Cs2CdPH in No. 11
functional: PBEsol
volume: 31.6 Å^3/atom

BiTaO4 in No. 12
functional: r2SCAN+D3(BJ)
volume: 14.2 Å^3/atom
experiment: BiTaO4 (Pnna): volume 13.72 Å³/atom (diffraction)

AsNO in No. 9
functional: HSE06
volume: 15.2 Å^3/atom

Ni2Al3 in No. 194, at 6 gigapascals
functional: PET-OMAD-S (machine-learned potential)
volume: 13.9 Å^3/atom

TiNb2Si2 in No. 127, (001) biaxial strain, ε = -1.5%
functional: PET-OMat-S (machine-learned potential)
volume: 15.5 Å^3/atom

Zn2Ti2SnO8 in No. 12
functional: SevenNet-0 (machine-learned potential)
volume: 12.0 Å^3/atom

C14H14N4O4 in No. 2
functional: rVV10
volume: 9.2 Å^3/atom
experiment: volume 9.93 Å³/atom (298 K, diffraction)

C7H4Cl2O in P21
functional: r2SCAN+D3(BJ)
volume: 12.2 Å^3/atom
experiment: volume 12.56 Å³/atom (120 K, diffraction)

Sn3Ge2 in No. 44, under uniaxial strain of -1% in the [001] direction
functional: PBEsol
volume: 29.6 Å^3/atom

C4H12F4O2Se2Sn2 in No. 2, under uniaxial strain of +2.4% in the [100] direction
functional: HSE06+D3
volume: 12.4 Å^3/atom

Cd3BeS3Se in No. 123
functional: r²SCAN
volume: 19.6 Å^3/atom

SeTe in No. 12, (001) biaxial strain, ε = +1%
functional: LDA
remark: doubtful: it relaxed to a cell whose proportions differ from the given one's by over 8%
volume: 28.9 Å^3/atom

AgInSe2 in No. 166, under uniaxial strain of +2% in the [11-20] direction
functional: PBEsol
volume: 21.7 Å^3/atom
experiment: unstrained AgInSe2 (I-42d): volume 27.00 Å³/atom (diffraction)

NbRu2Ni3Al4 in No. 99
functional: PBEsol
volume: 12.9 Å^3/atom

Ge in No. 96, (100) biaxial strain, ε = +1.5%
functional: HSE06
volume: 21.2 Å^3/atom
experiment: unstrained Ge (P43212): volume 20.45 Å³/atom (diffraction)

Ge4SSe3 in No. 6
functional: rev-vdW-DF2
volume: 22.9 Å^3/atom

ZrNbZn6 in No. 65, P4/mmm ordering
functional: r²SCAN
volume: 15.6 Å^3/atom

thoreaulite (Ta2SnO6), under uniaxial strain of +2% in the [010] direction
functional: r2SCAN+D3(BJ)-ATM
volume: 13.0 Å^3/atom
experiment: unstrained Ta2SnO6 (Cc): volume 12.85 Å³/atom (diffraction)

BaTlO3 in No. 221
functional: LDA
volume: 15.1 Å^3/atom

C34H42N6NiS4 in No. 2, at 3 gigapascals
functional: rVV10
remark: doubtful: the cell isn't fully relaxed
volume: 8.5 Å^3/atom
experiment: C34H42N6NiS4 (P-1) at ambient pressure: volume 10.96 Å³/atom (296 K, diffraction)

MgIn2S4 in No. 97, at 4 gigapascals
functional: TM
volume: 20.6 Å^3/atom
experiment: MgIn2S4 (Fd-3m) at ambient pressure: volume 21.80 Å³/atom (diffraction)

Cs2RbNbOF5 in I4mm, -1% biaxial strain in the (100) plane
functional: SevenNet-0 (machine-learned potential)
volume: 21.5 Å^3/atom

LaOH in No. 166
functional: PBEsol
volume: 15.2 Å^3/atom

La8Cu2Ag in C2/m
functional: r²SCAN
volume: 30.7 Å^3/atom

Ag2NiAu in P4/mmm, at 1.5 GPa
functional: EAM (force field)
volume: 15.5 Å^3/atom

La12CoAuIn4 in No. 189
functional: PET-OMat-S (machine-learned potential)
volume: 31.9 Å^3/atom

InVO4 in No. 88
functional: r²SCAN
volume: 11.0 Å^3/atom
experiment: InVO4 (Cmcm): volume 13.53 Å³/atom (diffraction)

TaNb2Co8Al in No. 160, under uniaxial strain of -0.5% in the [0001] direction
functional: PBEsol
volume: 11.9 Å^3/atom

HfTiAg3 in P4mm
functional: PBEsol
volume: 17.3 Å^3/atom

In4Ga3P6Sb in No. 160
functional: PBEsol
volume: 24.3 Å^3/atom

URhP2 in P4/nmm
functional: PBEsol
volume: 16.0 Å^3/atom

Ru2NiSnSi2 in P4/mmm
functional: r²SCAN
volume: 13.4 Å^3/atom